{"compound": "BaPtF6", "space_group": "R-3", "method": "GGA-PBE", "remark": "doubtful", "conduction-band effective mass [m₀]": 2.51}
{"compound": "BaSr₃Pb₄", "space_group": "Cm, No. 8", "system": "(001) plane strained biaxially by -0.5%", "method": "GGA-PBE", "volume [Å³/atom]": 38}
{"compound": "bridgmanite (MgSiO₃)", "space_group": "Pnma, No. 62", "method": "DFT-LDA", "formation enthalpy [eV atom⁻¹]": -3.1, "observed": "formation enthalpy = -1445.1 kJ/mol (perovskite (orthorhombic), 298 K)"}
{"compound": "BaCdAlSi₂", "space_group": "P3m1, No. 156", "method": "GGA-PBE", "ρ_calc [g/cm^3]": 4.237, "average nearest-neighbor distance [angstrom]": 2.774, "unit cell dimension a [angstrom]": 4.375, "c-axis length [angstrom]": 7.868, "average of the 6 shortest interatomic distances from the Ba site [angstrom]": 3.364}
{"compound": "rock-salt CsF", "method": "revPBE", "conduction-band effective mass [m₀]": 0.43}
{"compound": "ReVS₂Se₂", "space_group": "P6̄m2, No. 187", "method": "DFT-LDA", "magnetic moment [Bohr magnetons per atom]": 0.0}
{"compound": "willemite-II Si3N4", "space_group": "I-43d", "system": "+2% uniaxial strain along [001]", "method": "PBE0@PBE", "calculated minimum direct energy gap [eV]": 6.407, "observed": "unstrained Si3N4 (Fd-3m): band gap = 4.85 eV (powder, soft X-ray emission and absorption)"}
{"compound": "cubic In₂Ge₂O₇", "system": "(001) plane strained biaxially by -2%", "method": "DFT-LDA", "remark": "doubtful", "hole eff. mass (directional harmonic avg.) [m₀]": 1.077}
{"compound": "In₄As₃Sb", "space_group": "P3m1, No. 156", "method": "GGA-PBE", "unit cell dimension a [angstrom]": 4.446, "c-axis length [angstrom]": 14.62, "ρ_calc [g/cm^3]": 5.347, "average nearest-neighbor distance [angstrom]": 2.704}
{"compound": "InAuO", "space_group": "P4̄2m, No. 111", "method": "HSE", "calculated bandgap energy [eV]": 0.0}
{"compound": "Na₆Cl₅Br", "space_group": "Cmmm, No. 65", "system": "(010) plane strained biaxially by -1%", "method": "GGA-PBE", "unit cell dimension a [angstrom]": 5.694, "unit-cell parameter b [angstrom]": 17.31, "c-axis length [angstrom]": 5.690, "ρ_calc [g/cm^3]": 2.340, "average nearest-neighbor distance [angstrom]": 2.830, "shortest bond length from Na to its first coordination sphere [angstrom]": 2.800}
{"compound": "ScY₂Al₃N₆", "space_group": "P3m1, No. 156", "method": "DFT-LDA", "calculated minimum direct energy gap [eV]": 2.433}
{"compound": "SrGe2", "space_group": "P6/mmm", "method": "PET-OMat-S (machine-learned potential)", "volume [Å³/atom]": 27, "observed": "SrGe2 (P-3m1): volume = 25.11 Å³/atom (diffraction)"}
{"compound": "ZnTeO₄", "space_group": "F4̄3m, No. 216", "method": "GGA-PBE", "remark": "doubtful", "hole eff. mass (directional harmonic avg.) [m₀]": 4.998}
{"compound": "KLiSe", "space_group": "P4/nmm", "system": "+1.6% uniaxial strain along [100], other dimensions held", "method": "GGA-PBE", "strain energy Es [meV/atom]": 0.914, "uniaxial tensile stress (negative in compression) [GPa]": 0.738}
{"compound": "HfSiO₄", "space_group": "Cmmm, No. 65", "method": "GGA-PBE", "hole eff. mass (directional harmonic avg.) [m₀]": 1.744}
{"compound": "IrCo", "space_group": "C2/m, No. 12", "method": "GGA-PBE", "density of electronic states g(E) within roughly 0.2 eV on either side of the Fermi level [states/eV per atom]": 1.267, "mean magnitude of the group velocity on the Fermi surface [10⁵ m/s]": 3.012, "electron spin polarization in an energy window around EF [%]": 1.15, "largest local magnetic moment (spin contribution) [μB]": 1.480}
{"compound": "Zn₂Sn₂GeO₈", "space_group": "C2/m, No. 12", "system": "cell parameters taken from Cd₂Sn₂GeO₈", "method": "r²SCAN", "remark": "doubtful", "hole eff. mass (directional harmonic avg.) [m₀]": 1.697}
{"compound": "K₄ZnP₂", "space_group": "R3̄m, No. 166", "system": "applied [0001]–[11̄00] shear of +4.5%", "method": "GGA-PBE", "conduction-band effective mass [m₀]": 0.27}
{"compound": "HfZr3O8", "space_group": "Immm", "method": "DFT-LDA", "calculated minimum direct energy gap [eV]": 3.503}
{"compound": "PbZrBr6", "system": "sheet, -3% biaxial strain in its plane", "method": "HSE06@PBE", "electron affinity [eV]": 3.5}
{"compound": "KHV₂O₆", "space_group": "R3, No. 146", "method": "vdW-DF-C09", "formation enthalpy [eV atom⁻¹]": -2.2}
{"compound": "simple cubic Si", "system": "at a pressure of 10 GPa", "method": "GGA-PBE", "unit cell dimension a [angstrom]": 2.462, "ρ_calc [g/cm^3]": 3.125, "average nearest-neighbor distance [angstrom]": 2.462, "shortest bond length from Si to its first coordination sphere [angstrom]": 2.462, "distance from Si to its farthest first-shell neighbor [angstrom]": 2.462, "relative volume change [%]": -7.793, "observed": "Si (cubic, Fd-3m) at ambient pressure: density = 2.33 g/cm³ (298 K)"}
{"compound": "CsKH6SnO6", "space_group": "R3", "system": "+1% biaxial strain in the (0001) plane", "method": "DFT-LDA", "calculated bandgap energy [eV]": 3.4}
{"compound": "Re₂AgGa", "space_group": "P4/mmm, No. 123", "method": "r²SCAN", "volume [Å³/atom]": 15}
{"compound": "Ti₂W₂NiCu₃", "space_group": "I4mm, No. 107", "method": "EAM (force field)", "remark": "doubtful: it relaxed to a cell whose proportions differ from the given one's by over 8%", "K0 [GPa]": 161}
{"compound": "cubic ZrC", "system": "at a pressure of 20 GPa", "method": "SCAN", "volume [Å³/atom]": 12, "observed": "ZrC (Fm-3m) at ambient pressure: volume = 12.98 Å³/atom (298 K, diffraction)"}
{"compound": "PdNi₅Al₆", "space_group": "C2/m, No. 12", "system": "(010) plane strained biaxially by -0.75%", "method": "GGA-PBEsol", "density of electronic states g(E) within roughly 0.4 eV on either side of the Fermi level [states/eV per atom]": 0.406, "strain energy Es [meV/atom]": 0.620, "mean in-plane stress σ∥ (positive = tensile) [GPa]": -1.059}
{"compound": "LiGaF₄", "space_group": "P4̄3m, No. 215", "method": "rSCAN", "remark": "doubtful", "hole eff. mass (directional harmonic avg.) [m₀]": 2.422}
{"compound": "2H-TaS₂", "method": "PBE+D3(BJ)", "unit cell dimension a [angstrom]": 3.300, "c-axis length [angstrom]": 11.73, "ρ_calc [g/cm^3]": 7.355, "average nearest-neighbor distance [angstrom]": 2.467, "observed": "a = 3.315 Å (powder X-ray diffraction), density = 6.86 g/cm³ (hexagonal)"}
{"compound": "PdAl", "space_group": "Pm-3m", "system": "on the lattice of PdCu", "method": "GGA-PBEsol", "density of electronic states g(E) within roughly 0.2 eV on either side of the Fermi level [states/eV per atom]": 0.301, "mean magnitude of the group velocity on the Fermi surface [10⁵ m/s]": 10.05, "VRH shear modulus G [GPa]": 72.79, "isotropic Young's modulus in the Voigt–Reuss–Hill (VRH) scheme [GPa]": 198.4, "elastic stiffness coefficient c11 [GPa]": 287.2, "elastic stiffness coefficient c12 [GPa]": 219.2}
{"compound": "NbPO₅", "space_group": "Cc, No. 9", "method": "GGA-PBE", "remark": "doubtful: the cell's symmetry or starting geometry may have kept it from a lower structure", "average of the 6 shortest interatomic distances from the P site [angstrom]": 1.882}